DFT results

Compound	Symmetry	System	Theory	Remark	Result	experimental value
Ag2HgGeTe4	I-4	-	HSE06 hybrid DFT	-	calculated VBM–CBM gap 0.58 eV	-
MgGeZn2S2O2	Pmm2	-	MACE-MPA-0 (machine-learned potential)	-	volume per atom 18.8 Å³ per atom	-
Li5AgH4At2	C222	-	r2SCAN meta-GGA	-	formation enthalpy -0.54 eV atom⁻¹	-
ZrSnC2 (zirconium tin carbide)	P3m1	-	PET-OMAD-S (machine-learned potential)	without LO-TO splitting	highest-frequency Γ mode without LO–TO splitting 624 cm-1	-
Pb2CdI6	P-31m	at 1.5 GPa	HISS+SOC	-	calculated VBM–CBM gap 2.54 eV	-
Fe-Co-Rh compound FeCo2Rh	I-4m2	at 4 GPa	DFT (PBEsol)	-	total magnetic moment per atom 1.37 μ_B/atom	-
CsRbLi3I5 (cesium rubidium lithium iodide)	Cm	-	BEEF-vdW	-	volume per atom 39.9 Å³ per atom	-
Mg3ZnCd2Cl6 (magnesium zinc cadmium chloride)	C2/m	-	HSE06 hybrid DFT	-	crystallographic density Dx 2.648 g cm⁻³; mean distance to the closest neighbouring atom 2.778 angstrom; a-axis lattice constant 6.264 angstrom; b 10.85 angstrom; lattice constant c 10.83 angstrom; angle between the a and c axes of the conventional cell 101.1 deg	-
barium metatantalate (BaTa2O6)	P-31m	+1.5% biaxial strain in the (11-20) plane	r2SCAN meta-GGA	-	strain component in the direction normal to (11-20) -1.230 %	-
Pd-Pt-Cu compound PdPt5Cu2	I4/mmm	-	r2SCAN+SOC	doubtful	density of states N(E) averaged over approximately EF ± 0.4 eV 0.849 states/eV per atom	-
PtCu	Pmmn	-	EAM (force field)	-	volume per atom 12.9 Å³ per atom	-
CSi5	C2/m	-	revTPSS	-	calculated VBM–CBM gap 0.00 eV	-
t-elemental selenium	-	-	r2SCAN+D3(BJ)	-	volume per atom 27.0 Å³ per atom	volume 27.26 Å³/atom (diffraction)
InGaB2N4	I-42m	-	DFT (PBEsol)	without LO-TO splitting	highest-frequency Γ mode without LO–TO splitting 894 cm-1	-
Ba3CdO4 (barium cadmium oxide)	Cmmm	-	r2SCAN meta-GGA	doubtful	mh* (harmonic average over directions) 0.881 m_e	-
ordered Zr0.5Hf0.5Ir3	P4/mmm	-	PET-MAD-S 1.6 (machine-learned potential)	-	elastic constant C44 209.9 GPa; νH 0.214; polycrystalline longitudinal sound velocity 4.986 km s⁻¹; shear sound speed (polycrystalline) 3.008 km s⁻¹; θD from the mean sound velocity 397.7 K	-
Ta-Nb-Ag-Ni compound TaNbAgNi	P4mm	-	PET-OMat-S (machine-learned potential)	without LO-TO splitting	highest-frequency Γ mode without LO–TO splitting 206 cm-1	-
Cs2LiAlCl6 (cesium lithium aluminum chloride)	Fm-3m	+0.75% biaxial strain in the (111) plane	DFT (PBEsol)	without LO-TO splitting	highest-frequency Γ mode without LO–TO splitting 335 cm-1	-
Ag2HgSnS4 (silver mercury tin sulfide)	I-42m	-0.5% uniaxial strain along [001]	vdW-DF2	-	volume per atom 27.8 Å³ per atom	-
Au3SF2	Immm	+2.4% uniaxial strain along [100]	vdW-DF2	-	density of states N(E) averaged over approximately EF ± 0.2 eV 0.299 states/eV per atom; energy difference ΔE with respect to the unstrained lattice 1.389 meV per atom; axial stress under uniaxial loading (tensile positive) 0.982 GPa	-
Ga5AlP6	P31m	-	PET-OMat-S+D3(BJ) (machine-learned potential)	-	formation enthalpy -0.43 eV atom⁻¹	-
Ti3Ta3Al2C4 (titanium tantalum aluminum carbide)	P3m1	-	PET-MAD-S 1.6 (machine-learned potential)	-	elastic constant C44 137.2 GPa; νH 0.189; polycrystalline longitudinal sound velocity 6.007 km s⁻¹; shear sound speed (polycrystalline) 3.721 km s⁻¹; θD from the mean sound velocity 520.9 K	-
AlVO4	F-43m	-	BLYP+U	-	G_VRH 23.70 GPa; Young's modulus E in the Hill approximation 65.50 GPa; elastic constant C11 111.9 GPa; elastic constant C12 82.52 GPa; elastic constant C44 32.68 GPa	-
InAl5As3Bi3	P3m1	-	SevenNet-l3i5 (machine-learned potential)	without LO-TO splitting	highest-frequency Γ mode without LO–TO splitting 300 cm-1	-